First-principles data

PBEsol, at 300 K with vibrations run on YPd₂Ge₂ (I4/mmm, #139) finished: vibrationally corrected PBEsol equilibrium volume at 300 K = 18.03 Å3/atom
PBEsol, at 300 K with vibrations run on CaSc₄P₄ (I4/mmm, #139) finished: vibrationally corrected PBEsol equilibrium volume at 300 K = 20.82 Å3/atom
PBEsol, at 300 K with vibrations run on ScZr₅ (P-62m, #189) finished: vibrationally corrected PBEsol equilibrium volume at 300 K = 22.65 Å3/atom
PBEsol, at 300 K with vibrations run on Ga₅Si₁₁As₄ (P-4m2, #115) finished: vibrationally corrected PBEsol equilibrium volume at 300 K = 21.32 Å3/atom
PBEsol, at 300 K with vibrations run on BaSi₆ (Cmcm, #63) finished: vibrationally corrected PBEsol equilibrium volume at 300 K = 19.69 Å3/atom; vs measured: volume 19.84 Å³/atom (293 K, diffraction)
PBEsol, at 300 K with vibrations run on LiSi₂P₃ (Imm2, #44) finished: vibrationally corrected PBEsol equilibrium volume at 300 K = 18.95 Å3/atom
PBEsol, at 300 K with vibrations run on CdSnSb₂ (P-4m2, #115) finished: vibrationally corrected PBEsol equilibrium volume at 300 K = 34.42 Å3/atom
PBEsol, at 300 K with vibrations run on ε-titanium hydride finished: vibrationally corrected PBEsol equilibrium volume at 300 K = 7.19 Å3/atom; vs measured: volume 7.25 Å³/atom (diffraction)
PBEsol, at 300 K with vibrations run on Hf₇Al₆ (R-3m, #166) finished: vibrationally corrected PBEsol equilibrium volume at 300 K = 18.72 Å3/atom
PBEsol, at 300 K with vibrations run on Li3NdBi2 (P-3m1) finished: vibrationally corrected PBEsol equilibrium volume at 300 K = 23.38 Å3/atom; vs measured: volume 23.26 Å³/atom (200 K, diffraction)
PBEsol, at 300 K with vibrations run on TaTc (Pm-3m, #221) finished: vibrationally corrected PBEsol equilibrium volume at 300 K = 15.75 Å3/atom; vs measured: volume 15.96 Å³/atom (diffraction)
PBEsol, at 300 K with vibrations run on La6LuGa (Fm-3m) finished: vibrationally corrected PBEsol equilibrium volume at 300 K = 30.64 Å3/atom
PBEsol, at 300 K with vibrations run on La₄Pb₃ (I-43d, #220) finished: vibrationally corrected PBEsol equilibrium volume at 300 K = 33.63 Å3/atom; vs measured: volume 33.81 Å³/atom (diffraction)
PBEsol, at 300 K with vibrations run on cubic aluminum phosphide finished: vibrationally corrected PBEsol equilibrium volume at 300 K = 20.59 Å3/atom
PBEsol, at 300 K with vibrations run on TaO (Pm-3m) finished: vibrationally corrected PBEsol equilibrium volume at 300 K = 12.36 Å3/atom; vs measured: TaO (Fm-3m): volume 10.50 Å³/atom (diffraction)
PBEsol, at 300 K with vibrations run on CsCl-type ScAl finished: vibrationally corrected PBEsol equilibrium volume at 300 K = 18.98 Å3/atom
PBEsol, at 300 K with vibrations run on K₂Mo₃As₃ (P-6m2, #187) finished: vibrationally corrected PBEsol equilibrium volume at 300 K = 24.71 Å3/atom
PBEsol, at 300 K with vibrations run on ErGa₃ (Pm-3m, #221) finished: vibrationally corrected PBEsol equilibrium volume at 300 K = 18.47 Å3/atom; vs measured: volume 18.67 Å³/atom (diffraction)
PBEsol, at 300 K with vibrations run on DyPd2Sn (P63/mmc) finished: vibrationally corrected PBEsol equilibrium volume at 300 K = 19.76 Å3/atom; vs measured: DyPd2Sn (Fm-3m): volume 18.97 Å³/atom (diffraction)
PBEsol, at 300 K with vibrations run on LiNi2Ga3 (Immm) finished: vibrationally corrected PBEsol equilibrium volume at 300 K = 12.43 Å3/atom
PBEsol, at 300 K with vibrations run on ZnHf(BO₃)₂ (R-3, #148) finished: vibrationally corrected PBEsol equilibrium volume at 300 K = 9.90 Å3/atom
PBEsol, at 300 K with vibrations run on Ho2AlGe2 (Immm) finished: vibrationally corrected PBEsol equilibrium volume at 300 K = 20.65 Å3/atom
PBEsol, at 300 K with vibrations run on LaBC5 (Amm2) finished: vibrationally corrected PBEsol equilibrium volume at 300 K = 10.89 Å3/atom
PBEsol, at 300 K with vibrations run on Ir₄Zn₃Ge (Im-3m, #229) finished: vibrationally corrected PBEsol equilibrium volume at 300 K = 13.59 Å3/atom
PBEsol, at 300 K with vibrations run on ScZr₂C₃ (P-3m1, #164) finished: vibrationally corrected PBEsol equilibrium volume at 300 K = 12.75 Å3/atom
PBEsol, at 300 K with vibrations run on LiSnSb (R3m) finished: vibrationally corrected PBEsol equilibrium volume at 300 K = 25.47 Å3/atom
PBEsol, at 300 K with vibrations run on HoPd₅Ge (P4/mmm, #123) finished: vibrationally corrected PBEsol equilibrium volume at 300 K = 16.62 Å3/atom
PBEsol, at 300 K with vibrations run on PaNi2 (Fd-3m) finished: vibrationally corrected PBEsol equilibrium volume at 300 K = 14.59 Å3/atom
PBEsol, at 300 K with vibrations run on SrPt₂Cd₄ (P4₂/mnm, #136) finished: vibrationally corrected PBEsol equilibrium volume at 300 K = 21.60 Å3/atom; vs measured: volume 21.71 Å³/atom (293 K, diffraction)
PBEsol, at 300 K with vibrations run on MgRh₃SiB (P-62m, #189) finished: vibrationally corrected PBEsol equilibrium volume at 300 K = 12.55 Å3/atom
PBEsol, at 300 K with vibrations run on NaPb₃ (Pm-3m, #221) finished: vibrationally corrected PBEsol equilibrium volume at 300 K = 29.20 Å3/atom; vs measured: volume 29.13 Å³/atom (diffraction)
PBEsol, at 300 K with vibrations run on Eu₃Rh₈B₆ (Fmmm, #69) finished: vibrationally corrected PBEsol equilibrium volume at 300 K = 13.52 Å3/atom; vs measured: volume 13.71 Å³/atom (diffraction)